r2SCAN predicts that YMo2Fe2 in I4/mmm (remark: The state that began with all its spins parallel has lost its moments, and lies 16 meV per spin above this order in r2SCAN, which is far less than parallel spins do in the model. So its spins don't follow the model, and none of these values can be relied on) has a Curie–Weiss temperature of -300 K.

r2SCAN+rVV10 predicts that bilayer ZnIn2S4 (group 160) (remark: this method failed a lab check: work of separation) has a work of separation of 0.29 J m-2.

r2SCAN gives Mn2RhO6 in P-31m a magnetic ordering (Curie) temperature of 77 K, a magnetic transition temperature from mean-field theory (MFT) of 147 K, a Curie–Weiss temperature of -15 K, a spin-wave bandwidth of 139 meV, a spin-wave stiffness coefficient of 28 meV Å² and an exchange constant A of 0.58 pJ/m.

r2SCAN+rVV10 predicts that tetragonal ordered Mg₀.₂Cd₀.₈Te in I-4m2, #119 has a phonon contribution to the entropy (T = 50 K) of 20.2 J/(mol K), a phonon contribution to the entropy (T = 100 K) of 42.6 J/(mol K), a phonon contribution to the entropy (T = 200 K) of 72.6 J/(mol K), a phonon contribution to the entropy (T = 298 K) of 91.6 J/(mol K), a phonon contribution to the entropy (T = 600 K) of 126.0 J/(mol K) and a phonon contribution to the entropy (T = 1000 K) of 151.2 J/(mol K).

PBE0 predicts that monoclinic bismuth manganese trioxide in C2/c, #15 has a theoretical VBM–CBM gap of 2.92 eV. As measured, it has a band gap of 0.9 eV (monoclinic distorted perovskite, powder, soft X-ray emission and absorption).

r2SCAN with spin–orbit coupling gives Sc2Co3Ni in R-3m a m_orb(Sc) for M ∥ a of -0.011 μB.

r2SCAN with HSE06 band edges predicts that a substitutional tin impurity at the bismuth site in monoclinic Cr₄BiRbO₁₄ in P2₁/c, #14 (in equilibrium with the phases into which the crystal would decompose) has an E_form (EF at midgap) of 0.98 eV.

r2SCAN gives Cu2MgSiSe2S2 in Fmm2 a Cu a-axis RMS displacement at 298 K of 0.131 angstrom, an rms displacement of Cu along the b axis at 298 K of 0.123 angstrom, a r.m.s. amplitude of thermal vibration of Cu along the c-axis at T = 298 K of 0.129 angstrom, a Mg a-axis RMS displacement at 298 K of 0.108 angstrom, an rms displacement of Mg along the b axis at 298 K of 0.113 angstrom and a r.m.s. amplitude of thermal vibration of Mg along the c-axis at T = 298 K of 0.132 angstrom.

HSE06 gives SrMn2O6 in P-31m a theoretical VBM–CBM gap of 0.61 eV.

r2SCAN with HSE06 band edges predicts that a substitutional potassium impurity at the barium site in hexagonal Ba₃BO₃P in P6₃/mmc, #194 (site 4f at 1/3 2/3 0.6, in the growth that favours it most) (remark: further charges may be stable) has an E_form (EF at midgap) of -0.07 eV.

r2SCAN with HSE06 band edges predicts that the zinc self-interstitial in monoclinic Zn₃Ag₂F₈ in C2/m, #12 (in the growth that favours it most) (remark: further charges may be stable) has an energy of formation for net charge +2 with the electron chemical potential at the VBM of -1.77 eV.

r2SCAN+rVV10 with HSE06 band edges predicts that N on O's site in o'-P2O5 in Pnma (site 4c at 0.23 0.25 0.01, in the growth that favours it most) (remark: further charges may be stable) has an E_form (EF at midgap) of 1.16 eV.

HSE06 gives a vacant tellurium site in tetragonal ZnCuAgSiTe₄ in I-4, #82 an E(0/2-) - E_VBM of 0.84 eV and an E_CBM - E(0/2-) of 0.14 eV.

r2SCAN gives Sc3RuC4 on In2AsP(110) an interfacial energy per unit area (γ_int) of -0.05 J m-2.

r2SCAN+rVV10 predicts that monoclinic GaHgNaBr₄ in C2/m, #12 has a mercury electric field gradient (Vzz) of -2.33 ×10²¹ V/m² and an asymmetry parameter η of the Hg EFG tensor of 0.20.

r2SCAN+rVV10 predicts that a Pb(111) coating on Sr₂TiO₄(001) (K2NiF4 type) has a metal–substrate distance of 2.96 angstrom.

r2SCAN+rVV10 with HSE06 band edges gives cubic ZrO₂(111) grown on rhombohedral GeSb₂Te₄(0001) (remark: this method missed its lab check) a conduction-band offset (film minus the substrate) of 1.90 eV.

r2SCAN+rVV10 gives Rb2OsBr4F2 in C2/m an osmium electric field gradient (Vzz) of 19.5 ×10²¹ V/m² and an asymmetry parameter η of the Os EFG tensor of 0.01.

r2SCAN with spin–orbit coupling predicts that orthorhombic FeV₁₂Ge₃ in Pmmm, #47 has a magnetic anisotropy constant K of 0.051 MJ/m³ and a MCA energy of 0.067 meV per magnetic atom.

r2SCAN with spin–orbit coupling predicts that hole transport in monoclinic ZnBa₂SbP in P2₁/m, #11 (remark: The undoped crystal's own electrons and holes change the coefficient by 10 μV/K or more up to 10¹⁸ per cm³ at 600 K and up to 10¹⁹ at 900 K, and the second set's often at heavier doping and lower temperature too. Those values hang on the gap, and on giving electrons and holes the same relaxation time. r2SCAN usually makes a gap too narrow. HSE06 gives these bands a gap of 0.92 eV) has a thermopower at 600 K for a doping level of 1e+21 cm⁻³ of 2 μV K⁻¹.

r2SCAN+rVV10 with HSE06 band edges gives cubic TaN(100)/cubic BAs(100) (remark: this method failed a lab check: a barrier's change between two metals on one substrate) an n-SBH of 1.45 eV and a p-SBH of 0.30 eV.

r2SCAN gives α-GeTe in R3m an isotropic shear modulus of 23.7 GPa, a Young's modulus of a randomly oriented polycrystal of 56.9 GPa, an isotropic Poisson's ratio of 0.201, an elastic tensor component C11 of 90.5 GPa, an elastic tensor component C12 of 19.6 GPa and an elastic tensor component C13 of 17.9 GPa. Experiment gives it a shear modulus of 20 GPa (resonant ultrasound spectroscopy at room temperature), a Young's modulus of 50.9 GPa (resonant ultrasound spectroscopy at room temperature) and a Poisson's ratio of 0.25 (rhombohedral, ceramic, 300 K, derived from ultrasonic sound velocities).

r2SCAN with HSE06 band edges predicts that a substitutional bismuth impurity at the hafnium site in m-hafnium(IV) oxide (remark: further charges may be stable) has an emission FWHM at 300 K for electron capture in charge state +1 of 0.67 eV.

HSE06 with spin–orbit coupling predicts that BaMgSnSb2 in Cmc21 has a 300 K thermoelectric power (TEP) without doping of -3 μV K⁻¹.

r2SCAN gives LaIr2Zn4 in P42/mnm an iridium electric field gradient (Vzz) of -27.0 ×10²¹ V/m² and an asymmetry parameter η of the Ir EFG tensor of 0.86.

r2SCAN gives the 197Au Mössbauer spectrum of MgHfAuIn in P4mm a gold quadrupole splitting Δ of 0.14 mm/s, a gold electric field gradient (Vzz) of 1.34 ×10²¹ V/m² and an asymmetry parameter η of the Au EFG tensor of 0.00.

r2SCAN predicts that SrCoGa2 in Cmcm has a Curie–Weiss temperature of -187 K.

r2SCAN with spin–orbit coupling predicts that tetragonal gadolinium orthovanadate in P4/nbm, #125 has a Gd orbital magnetic moment (spin quantization axis along c) of 0.013 μB and a m_orb(Gd) for M ∥ b of 0.014 μB.

r2SCAN predicts that orthorhombic Pd₃CaBa₂O₆ in Fmmm, #69 (at 300 K) has a lattice heat conductivity of 1.5 W m⁻¹ K⁻¹, an isotopically pure lattice thermal conductivity of 1.5 W m⁻¹ K⁻¹, a lattice thermal conductivity of a polycrystal with 100 nm grains of 1.4 W m⁻¹ K⁻¹, a lattice thermal diffusivity αL of 0.68 mm²/s and a heat-capacity-weighted mean anharmonic linewidth relative to frequency (%) of 3.8.

r2SCAN gives orthorhombic Ir₂Y₃Si in Pnma, #62 an asymmetry parameter η of the Si EFG tensor of 0.17.

r2SCAN with spin–orbit coupling gives tetragonal Co₅HfY₄ in P4/mmm, #123 a magnetic anisotropy constant K of -0.31 MJ/m³ and a MCA energy of -0.071 meV per magnetic atom.

r2SCAN with HSE06 band edges predicts that a substitutional lanthanum impurity at the barium site in monoclinic Sn₃Ba₂O₈ in C2/m, #12 (in the growth that favours it most) (remark: further charges may be stable) has an E_form (EF at midgap) of -0.66 eV.